Computed values

[BEEF-vdW, with its ensemble's spread] OsO4 (C2/c): ΔEf = -1.05 eV/atom [measured: formation enthalpy = -393.98 kJ/mol, or -0.81667 eV/atom (298 K)]
[r2SCAN+D3] LBO (LiB₃O₅) (Pna2₁): computed bandgap = 7.22 eV [measured: band gap = 7.75 eV (298 K, direct)]
[PBE] cubic NiO (Fm-3m): unit cell dimension a = 4.193 angstrom [measured: a = 4.168 Å (298 K)]
[BEEF-vdW, with its ensemble's spread] CaC2-type CeC₂: ΔEf = -0.22 eV/atom [measured: formation enthalpy = -97.1 kJ/mol (tetragonal, 298 K)]
[PBE] yttrium aluminum garnet (Y₃Al₅O₁₂): frequency of the highest optical mode at Γ with LO–TO splitting = 830 cm⁻¹
[RPBE] monoclinic CsBa₂SnS₄Cl (P2₁/c): V/N = 34.4 Å^3/atom [measured: volume = 30.44 Å³/atom (153 K, diffraction)]
[r2SCAN] 1T-FeI₂: atomisation energy per atom = 2.72 eV/atom [measured: cohesive energy = 2.47 eV per atom (heats of formation)]
[PBEsol] Heusler Pd₂TiIn: unit cell dimension a = 6.360 angstrom [measured: a = 6.365 Å]